Calculated properties

Calculations on orthorhombic Ca₂AlCrO₅ [Ima2] with r²SCAN+U yield a net magnetization of 0.00 μB per atom.
With r²SCAN+U, we obtain for gamma-MnO(OH) a net magnetization of 0.00 μB per atom.
With r2SCAN meta-GGA, we obtain for triclinic BaSr₂CuF₈ [P1̄] a net magnetization of 0.08 μB per atom.
With r²SCAN+U, we obtain for CaTi2O4 [Cmcm] a net magnetization of 0.00 μB per atom.
With r2SCAN meta-GGA, we obtain for orthorhombic Sr₂Cu₃O₅ [Immm] a net magnetization of 0.00 μB per atom.
Calculations on LiNi(SO4)F [P-1] with r²SCAN+U yield a net magnetization of 0.00 μB per atom.
With r²SCAN+rVV10, we obtain for 1T-Gd₂CCl₂ a net magnetization of 0.00 μB per atom.
With r²SCAN+U, we obtain for monoclinic CaCo₃(P₂O₇)₂ [P2₁/c] a net magnetization of 0.00 μB per atom.
With r²SCAN+U, we obtain for monoclinic NaFeZr₂F₁₁ [C2/m] a net magnetization of 0.00 μB per atom.
As measured, LiCuVO4 (Imma) has a saturation moment per atom of 0.1643 μB (single crystal, in a saturating field, along c, 1.3 K, pulsed-field magnetisation). With r2SCAN meta-GGA, we obtain for orthorhombic LiCuVO₄ a net magnetization of 0.00 μB per atom.
With r²SCAN+U, we obtain for tetragonal K₂V₃O₈ [P4bm] a net magnetization of 0.08 μB per atom.
With r²SCAN+U, we obtain for trigonal Ca₃Fe₃SbSi₂O₁₄ [P321] a net magnetization of 0.22 μB per atom.
With r²SCAN+U, we obtain for tetragonal CdMn₂O₄ [I4₁/amd] a net magnetization of 0.00 μB per atom.
Calculations on rhombohedral CoSiF₆ [R3̄] with r²SCAN+U yield a net magnetization of 0.00 μB per atom.
Calculations on K3CoO2 [Pnma] with r2SCAN meta-GGA yield a net magnetization of 0.00 μB per atom.
Experimentally, MnP (Pnma) has a saturation moment per atom of 0.6 μB. With r2SCAN meta-GGA, we obtain for orthorhombic MnP [Pnma] a net magnetization of 0.00 μB per atom.
Calculations on monoclinic Sr₂TiMoO₆ [C2/m] with r²SCAN+U yield a net magnetization of 0.00 μB per atom.
Calculations on BiCo2BP2O10 [P21/m] with r²SCAN+U yield a net magnetization of 0.00 μB per atom.
Calculations on triclinic CrSiF₆ [P1̄] with r²SCAN+U yield a net magnetization of 0.50 μB per atom.
With r2SCAN meta-GGA, we obtain for rhombohedral Ba₃Ru₂IrO₉ [R3̄m] a net magnetization of 0.00 μB per atom.
Calculations on rhombohedral Pb₂CoTeO₆ [R3̄] with r²SCAN+U yield a net magnetization of 0.00 μB per atom.
With r²SCAN+U, we obtain for cubic Ca₃Ge₃Mo₂O₁₂ [Ia3̄d] a net magnetization of 0.00 μB per atom.
Calculations on monoclinic CaMn(PO₄)₂ [C2/m] with r²SCAN+U yield a net magnetization of 0.00 μB per atom.
Calculations on trigonal Cu₂GaCrO₄ [P3̄m1] with r²SCAN+U yield a net magnetization of 0.00 μB per atom.